Simulation summary

| crystal | space group | case | theory | remark | result | experimental value |
|---|---|---|---|---|---|---|
| PtIn2 | Fm-3m | - | DFT (PBEsol) | - | formation energy from the elements -0.48 eV atom⁻¹ | - |
| AlPb2NbO6 | Pmm2 | - | HSEsol | - | calculated bandgap energy 2.81 eV | - |
| Co2AlSi2 | P-3m1 | - | MACE-MPA-0 (machine-learned potential) | - | mean atomic volume 12.4 Å³/atom | - |
| MoN | P63/mmc | C substituting for N, 1 in 16 | DFT (PBEsol) | - | a 2.837 Å; cell length c 11.30 Å; average nearest-neighbor distance at the 6-coordinate dopant site 2.150 Å; lattice volume change on a per-atom basis 0.192 % | - |
| Zr3InN4 | Pm-3m | - | PET-MAD-S 1.6 (machine-learned potential) | - | incompressibility 210 GPa | - |
| ordered Si0.5Ge0.5O2 | Cmmm | neutral V(Ge), pure-element reservoirs, 24-atom supercell | MACE-MPA-0+D3(BJ) (machine-learned potential) | - | ΔE_f 10.62 eV | - |
| InGaAlAs3 | P3m1 | - | DFT (PBEsol) | - | mean atomic volume 24.6 Å³/atom | - |
| Sc3Y2InAl3N9 | P31m | - | DFT (PBEsol) | - | formation energy from the elements -1.44 eV atom⁻¹ | - |
| Sc2OSSe | P63mc | - | DFT (PBEsol) | without LO-TO splitting | highest optical phonon frequency at Γ 422 1/cm | - |
| Al3P2Sb | Imm2 | - | PET-MAD-S 1.6+D3(BJ) (machine-learned potential) | - | mean atomic volume 22.8 Å³/atom | - |
| ordered RbCl0.5I0.5 | P4/mmm | (110) slab, 5.8 Å thick layer | DFT (PBEsol) | - | E_vac − E_CBM 1.58 eV | - |
| ceria (CeO2) | Fm-3m | (111) slab, 6.3 Å thick layer | revPBE+D3(BJ) | - | calculated min. direct gap 1.492 eV | bulk CeO2 (cubic fluorite, Fm-3m): smallest direct gap 3.27 eV (powder, UV-vis absorption) |